crystal; symmetry; functional; remark; result; expt.
β-Co; -; PBEsol; doubtful; C12 194.0 GPa; C12 160 GPa (298 K)
α-Fe; -; PBEsol; doubtful; "C12 166.3 GPa; isotropic Poisson ratio (VRH) 0.296; longitudinal acoustic velocity (polycrystalline average) 6.409 km s⁻¹"; C12 141 GPa (α, bcc, single crystal, 298 K), Poisson's ratio 0.291 (bcc), longitudinal speed of sound 5950 m/s, or 5.95 km/s (polycrystal, electrolytic)
Ni; Fm-3m; PBE; -; "C12 156.1 GPa; C44 129.1 GPa; largest local magnetic moment (spin contribution) 0.669 μ_B"; C12 147.3 GPa (single crystal, 293 K, adiabatic), C44 124.7 GPa (single crystal, 293 K, adiabatic), ordered moment 0.62 μB (for Ni, neutron scattering)